DFT results

Li2TlAl (space group Fm-3m) by PET-MAD-S 1.6 (machine-learned potential) → volume 17.7 A^3/atom
ordered Mg0.2Cd0.8O (space group Cm), pressurized to 5 GPa by AM05 → volume 14.9 A^3/atom
Ag2PbSnTe4 (space group I-4), +1.6% (001) biaxial strain by DFT (PBEsol) → volume 35.9 A^3/atom
ordered W0.5Mo0.5Si2 (space group P2), +2% (001) biaxial strain by DFT (PBEsol) → volume 13.7 A^3/atom
BaVO2S (space group Pmm2), uniaxially strained by +1.5% along [010] by MACE-MPA-0 (machine-learned potential) (remark: doubtful: it relaxed to a cell whose proportions differ from the given one's by over 8%) → volume 18.6 A^3/atom
Fe9CoPd2 (space group P4/mmm) by EAM (force field) → volume 12.1 A^3/atom
Mo2Ir2NiSi4 (space group P3m1) by DFT (PBE) → volume 15.7 A^3/atom
Ti2TaNbRu4 (space group P4/mmm), +0.8% (001) biaxial strain by DFT (PBEsol) → volume 14.9 A^3/atom
Al2PAs (space group R3m), -1.2% biaxial strain in the (0001) plane by PET-OMat-S (machine-learned potential) → volume 21.8 A^3/atom
ordered In0.25Ga0.75Se (space group P3m1) by PBE+D3(BJ) → volume 25.5 A^3/atom
IrNi3Si4 (space group Pm) by SevenNet-0 (machine-learned potential) → volume 12.8 A^3/atom
Ta2WC3 (space group C2/m), at 10 GPa by DFT (r2SCAN) → volume 10.6 A^3/atom
MnZnSe2 (space group P3m1), -2.4% (11-20) biaxial strain by MACE-MPA-0 (machine-learned potential) → volume 24.4 A^3/atom
Fe (elemental iron) (space group I4/mmm) by DFT (PBE) → volume 10.8 A^3/atom [measured: Fe (Im-3m): volume = 11.84 Å³/atom (diffraction)]
ordered FeSe0.5Te0.5 (space group P-6m2) by MACE-MPA-0 (machine-learned potential) → volume 17.4 A^3/atom
V2C (vanadium hemicarbide) (space group Fd-3m) by GFN1-xTB (tight binding) → volume 10.9 A^3/atom [measured: V2C (Pbcn): volume = 10.99 Å³/atom (diffraction)]
K4SnS4 (space group P-43m), -0.75% biaxial strain in the (001) plane by PET-MAD-S 1.6 (machine-learned potential) → volume 30.1 A^3/atom
HgZn4Se4Te (space group Imm2), -2.4% (001) biaxial strain by DFT (PBE) → volume 25.6 A^3/atom
Ni4AgPdSn2 (space group R3m) by PET-OMat-S (machine-learned potential) → volume 14.7 A^3/atom
RuGe2 (space group Cmce), +1% biaxial strain in the (001) plane by BLYP → volume 17.9 A^3/atom
LuScO2Cl2 (space group P4mm) by PBE+D3(BJ) → volume 16.0 A^3/atom
Ru9Pt (space group P-6m2), -1% (10-10) biaxial strain by PET-MAD-S 1.6 (machine-learned potential) → volume 13.5 A^3/atom
Fe3Co2Ni (space group P4/mmm), +3% uniaxial strain along [001] by DFT-LDA → volume 10.6 A^3/atom
beta-cristobalite silicon(IV) oxide (space group I-42d), -0.5% (001) biaxial strain by non-SCC DFTB (tight binding) → volume 14.0 A^3/atom [measured: unstrained SiO2 (P3221): volume = 13.03 Å³/atom (diffraction)]